Within r²SCAN, ordered TiSi0.5Ge0.5O4 (space group Imm2, no. 44) (-3% equibiaxial strain in (001)) is found to have an elastic strain energy of 24.25 meV atom⁻¹ and an avg. in-plane stress (+ = tension) of -13.81 GPa.

Experiment gives unstrained CuTaN2 (R-3m) a = 3.136, c = 17.438 Å (powder). delafossite-type copper tantalum nitride (uniaxial strain ε = -2% along [1-100]) was studied in r²SCAN, where its cell parameter a equals 3.099 Å, its c-axis length equals 17.51 Å, its ρ equals 9.215 g/cm³, its ⟨dNN⟩ equals 1.908 Å, its minimum first-shell distance around Cu equals 1.851 Å and its largest Cu–ligand distance in the first coordination shell equals 1.851 Å.

Experiment gives Si3N4 (P63/m) a volume of 10.40 Å³/atom (295 K, diffraction). Within vdW-DF-C09, beta-Si3N4 (space group P63/m) (started as P63) is found to have a V/N of 10.6 A^3/atom.

ordered NaCrP0.25As0.75 (space group Pmm2, no. 25) was studied in PET-OMat-S (machine-learned potential), where its polycrystalline shear modulus in the Voigt-Reuss-Hill approximation equals 28.11 GPa and its Young's modulus (Voigt–Reuss–Hill average) equals 69.01 GPa.

perovskite cesium cadmium fluoride (applied [001]–[110] shear of +1.2%) was studied in GGA-PBEsol, where its orientationally averaged electronic relative permittivity εr,∞ equals 2.643 and its static refractive index n(0) averaged over directions equals 1.626.

ordered Ta0.5Nb0.5C (space group R-3m, no. 166) (uniaxial strain ε = +1.5% along [0001]) was studied in GGA-PBEsol, where its strain averaged over the two transverse directions equals -0.398 %.

ordered In0.125Ga0.875Se (space group P3m1, no. 156) (applied [1-100]–[0001] shear of +3.6%) was studied in RPBE+D3, where its calculated band-gap energy equals 0.92 eV.

Within r²SCAN, Cd2NiTa2O8 (space group C2/c, no. 15) is found to have a largest single-site spin moment (m_max) of 1.710 μB.

Measurements on Ge0.25Si0.75 (diamond-type random alloy, Fd-3m) find a highest zone-centre phonon of 502 cm⁻¹ (film, 300 K, Raman scattering). Within MACE-MPA-0 (machine-learned potential), ordered Ge0.25Si0.75 (space group C2, no. 5) (remark: without LO-TO splitting) is found to have a highest-frequency Γ mode without LO–TO splitting of 405 cm^-1.

SbAlN2 (space group Pmc21) was studied in PET-OMat-S (machine-learned potential), where its V/N equals 16.8 A^3/atom.

Within PBE0@PBE, ordered AlAs0.25Sb0.75 (space group I-42m, no. 121) (+2.4% biaxial (001) strain at constant perpendicular cell length) is found to have a calculated band-gap energy of 2.05 eV.

Within GGA-PBEsol, HfVO4 (space group P21/c) (+1.6% uniaxial strain along [010], other dimensions held) (remark: doubtful) is found to have an elastic strain energy of 2.382 meV atom⁻¹.

Within GGA-PBEsol, ReMoO6 (space group P4/mbm, no. 127) is found to have a D(E) averaged from about 0.4 eV below to about 0.4 eV above EF of 0.159 states/eV per atom.

ordered WVSe0.5Te3.5 (space group Pm, no. 6) was studied in rev-vdW-DF2, where its D(E) averaged from about 0.4 eV below to about 0.4 eV above EF equals 0.466 states/eV per atom.

Within GGA-PBEsol, Co4SiGe3 (space group R3) (+3% biaxial strain in the (0001) plane) is found to have a V/N of 12.1 A^3/atom.

Within r²SCAN, TiVSi4 (space group F222) (+2% biaxial strain in the (100) plane) is found to have a cell parameter a of 4.636 Å, a b-axis lattice constant of 8.253 Å, a c-axis length of 8.574 Å, a ρ of 4.275 g/cm³, a ⟨dNN⟩ of 2.518 Å and a minimum first-shell distance around Si of 2.502 Å.

Within EAM (force field), NiCu (space group I41/amd) (+1.5% biaxial strain in the (001) plane) is found to have a V/N of 11.7 A^3/atom.

Within PET-OMAD-S (machine-learned potential), Li4Au2GePb (space group R3m, no. 160) is found to have a lowest ω_opt(Γ) (< 0 if imaginary) of 39.02 cm^-1.

Within GGA-PBE, Sr3SSe2 (space group P-6m2, no. 187) is found to have a harmonic mean of the directional hole effective masses of 0.887 m_0, a polycrystalline shear modulus in the Voigt-Reuss-Hill approximation of 25.74 GPa, a Young's modulus (Voigt–Reuss–Hill average) of 64.31 GPa, a C11 of 73.98 GPa and a C12 of 27.27 GPa.

Within r²SCAN, LuLaRu6Si4 (space group P6/mmm, no. 191) is found to have a calculated band-gap energy of 0.00 eV.

Within GGA-PBEsol, InAlO3 (space group Cm, no. 8) (in the GaAlO3 lattice) is found to have a ⟨dNN⟩ of 1.846 Å and a mean radius of the first coordination shell around the indium site of 2.054 Å.

ErScC4 (space group Pmmm) was studied in GGA-PBEsol, where its net magnetic moment μ equals 0.40 Bohr magnetons per atom.

HfTaO4 (space group P2_1/c, no. 14) was studied in GGA-PBEsol, where its formation energy from the elements equals -3.09 eV per atom.

MnFeNi6 (space group P4/mmm, no. 123) (+0.5% equibiaxial strain in (100)) was studied in GGA-PBE (remark: doubtful), where its avg. in-plane stress (+ = tension) equals 1.249 GPa.

In experiments on PtTe (orthorhombic), the band gap is 0 eV (a metal, no gap). PtTe (space group P63/mmc) was studied in PW91, where its calculated band-gap energy equals 0.00 eV.

Within PBE+D3(BJ), tetradymite-type Sb2SeTe2 (+1.6% biaxial (0001) strain at constant perpendicular cell length) is found to have an elastic strain energy of 4.854 meV atom⁻¹ and an avg. in-plane stress (+ = tension) of 1.609 GPa.

Mo3ReS8 (space group Imm2) was studied in PBE+D3(BJ), where its cell parameter a equals 3.133 Å, its b-axis lattice constant equals 24.10 Å, its c-axis length equals 5.452 Å, its ρ equals 5.893 g/cm³, its ⟨dNN⟩ equals 2.392 Å and its minimum first-shell distance around Re equals 2.371 Å.

Within PET-OMat-S (machine-learned potential), ordered ZnSe0.5Te0.5 (space group P3m1, no. 156) (+1.5% equibiaxial strain in (11-20)) is found to have a V/N of 27.1 A^3/atom.

W2NbGe2Si4 (space group C2/m, no. 12) was studied in GGA-PBEsol, where its D(E) averaged from about 0.2 eV below to about 0.2 eV above EF equals 0.285 states/eV per atom.

Within PET-OMat-S (machine-learned potential), NiPdIn2 (space group C2/m) is found to have a lowest ω_opt(Γ) (< 0 if imaginary) of 46.72 cm^-1.

Si2CGe (space group P-4m2, no. 115) was studied in PBEsol+SOC (remark: doubtful: it includes the strain energy of another functional's geometry), where its formation energy from the elements equals 0.26 eV per atom.

Pb2HfTiO6 (space group P4/mmm) (at 6 GPa) was studied in HSE06, where its calculated smallest direct gap equals 2.810 eV.